Computed values

compound	symmetry	case	lab value	method	remark	result
cubic yttrium sesquioxide	Ia-3	+1.2% biaxial strain in the (001) plane	unstrained Y2O3 (bixbyite, Ia-3): band gap = 5.5 eV	DFT-PBEsol	-	theoretical band-gap energy 4.03 eV
orthorhombic MoFeP (molybdenum iron phosphide)	Pnma	+1.5% uniaxial strain along [001]	-	DFT-PBEsol	-	unit-cell edge length a 5.829 Å; b 3.616 Å; c lattice constant 6.759 Å; D_calc 8.522 g/cm3; average distance from each atom to its closest neighbor 2.277 Å; minimum first-shell distance around P 2.198 Å
trigonal NaAgCl2 (sodium silver chloride)	P3m1	-	-	PBE+SOC	-	theoretical band-gap energy 2.03 eV
Al4TeSe2S	P3	-	-	PBE+D3(BJ)	-	directionally averaged hole effective mass (harmonic mean) 0.460 m_0
tetragonal intermetallic Fe9CoPd2	P4/mmm	-0.75% biaxial strain in the (001) plane	-	DFT (LDA)	-	DOS within ~0.4 eV of E_F 1.064 states/eV per atom; spin polarization near E_F -28.00 %; maximum local spin moment 2.702 Bohr magnetons
orthorhombic titanium orthosilicate	Cmmm	+0.5% biaxial strain in the (001) plane	-	DFT-PBE	-	longest Ti bond length in the first coordination shell 2.034 Å; ε_⊥ (normal to the (001) plane) -0.278 %
hexagonal intermetallic Mg10CdPb	P-62m	-	-	DFT-PBE	-	V/N 23.2 A^3/atom
ordered BiAsSe0.5TeS1.5	-	nanosheet	-	PBE0@PBE	doubtful	electron affinity χ 4.54 eV
hexagonal intermetallic NiPt	P-6m2	-	-	DFT (LDA)	doubtful	mean magnitude of the group velocity on the Fermi surface 2.340 10⁵ m/s
tetragonal ordered AgGa0.5Al0.5S2	I-4	+1.6% biaxial strain in the (001) plane	-	DFT-PBE	-	theoretical band-gap energy 1.47 eV
monoclinic ordered GaP0.5As0.25Sb0.25	Cm	-	-	DFT-PBE	-	⟨d⟩ from the Ga site to its 4 NNs 2.489 Å
H2NbBiO6	R-3	-	-	DFT-PBE	doubtful	directionally averaged hole effective mass (harmonic mean) 0.934 m_0